Simulation summary

With MACE-MPA-0 (machine-learned potential), we obtain for Ni3Sb (Pmmn) an atomic volume of 12.9 Å³/atom. Experimentally, it has a volume of 13.02 Å³/atom (diffraction).
With DFT-PBEsol, we obtain for Cu6SnSi (Pmm2) (-1.2% uniaxial strain along [010]) an atomic volume of 12.7 Å³/atom.
With PBE+U, we obtain for MgNiHfO4 (P4122) a maximum spin magnetic moment on a single atom of 1.770 μB.
Calculations on MnFe2Pt4Ni5 (P4mm) (uniaxial [001] strain of +1.5%) with DFT-PBEsol yield a density of electronic states g(E) within roughly 0.4 eV on either side of the Fermi level of 0.898 states/eV per atom, a DOS spin polarization near EF of -33.63 %, a maximum spin magnetic moment on a single atom of 3.445 μB, an energy relative to the unstrained structure of 1.475 meV/atom and a uniaxial stress (tension positive) of 2.615 GPa.
With DFT (r2SCAN), we obtain for Sr2TlAsI2 (P-6m2) (+2.25% equibiaxial strain in (0001)) an energy relative to the unstrained structure of 5.942 meV/atom and a mean in-plane stress (negative in compression) of 1.116 GPa.
With DFT-PBEsol, we obtain for TaTiRu2Rh2Co2 (Pmmm) a maximum distance from Ta to its first-shell neighbors of 2.684 Å.
With HSE06@PBE, we obtain for GeSi2O6 (C222) (+1.2% biaxial strain in the (100) plane) a calculated bandgap of 6.55 eV.
Calculations on In2GaP2As (Imm2) (+1.5% equibiaxial strain in (001)) with DFT-PBE (remark: doubtful: the gap is so narrow that the bands may be crossed or inverted) yield a calculated bandgap of 0.12 eV.
With DFT-PBE, we obtain for PtNi2Si6 (P-3m1) an E_f of -0.34 eV per atom.
Calculations on magnesium germanium nitride (MgGeN2) (P3m1) with PET-OMAD-S (machine-learned potential) yield a Hill-averaged shear modulus GH of 65.03 GPa, a polycrystalline Young's modulus (Hill) of 168.3 GPa, an elastic stiffness constant C11 of 235.3 GPa, an elastic stiffness constant C12 of 109.6 GPa, an elastic stiffness constant C13 of 57.18 GPa and an elastic stiffness constant C33 of 307.3 GPa.
With mBJ, we obtain for Ca4SnPbO8 (P2/m) (-3% equibiaxial strain in (100)) an average electron effective mass of 0.73 mₑ.
Calculations on SrCd2P2 (P-3m1) (under an applied pressure of 6 GPa) with DFT-PBEsol yield an atomic volume of 21.4 Å³/atom.
Calculations on Na2SrCdSb2 (Pmc21) with DFT (r2SCAN) yield an atomic volume of 29.6 Å³/atom.
With DFT-PBE, we obtain for CrVSe4 (Imma) (under an applied pressure of 2 GPa) a net magnetization of 0.35 μB per atom.
Calculations on TaV2NbSi4 (Pmmm) with DFT-PBEsol yield an atomic volume of 14.1 Å³/atom.
Calculations on a 2D sheet of molybdenum disulfide (MoS2) with HSE06@PBE yield an electron affinity of 3.72 eV.
With rev-vdW-DF2, we obtain for GePb4C5 (R3m) an atomic volume of 20.0 Å³/atom.
Calculations on CoCuAl2 (R3m) (+1% biaxial strain in the (10-10) plane) with DFT-PBE yield a cell parameter along the c axis of 24.94 Å, a ρ_calc of 5.394 g/cm³, an average nearest-neighbor distance ⟨dNN⟩ of 2.509 Å, a smallest first-neighbour distance of aluminum of 2.448 Å, a maximum distance from Al to its first-shell neighbors of 2.876 Å and a strain perpendicular to the (10-10) plane of -1.046 %.
Calculations on TiRuNi2Si8 (Cmmm) (at 12 GPa) with DFT-PBEsol yield an atomic volume of 13.2 Å³/atom.
Calculations on CuAl3 (Pm-3m) with DFT (r2SCAN) yield a bulk modulus K of 104 GPa.
With SevenNet-0 (machine-learned potential), we obtain for InGaAlP3 (P3m1) an atomic volume of 22.6 Å³/atom.
Calculations on InGa2Sb3 (Cm) (Cm configuration, 50% heteroatomic pairs) with LAK (remark: doubtful: it includes the strain energy of another functional's geometry) yield an E_f of -0.27 eV per atom.
Calculations on ZrNCl (R-3m) (-4.5% biaxial strain in the (0001) plane) with r2SCAN+D3(BJ) yield an atomic volume of 16.2 Å³/atom. When unstrained ZrNCl (R-3m) is measured, the volume is 17.29 Å³/atom (diffraction).
With DFT-PBEsol, we obtain for Zr3VC4 (Pm-3m) (+1% equibiaxial strain in (110)) a density of electronic states g(E) within roughly 0.2 eV on either side of the Fermi level of 0.346 states/eV per atom, an energy relative to the unstrained structure of 3.706 meV/atom and a mean in-plane stress (negative in compression) of 5.130 GPa.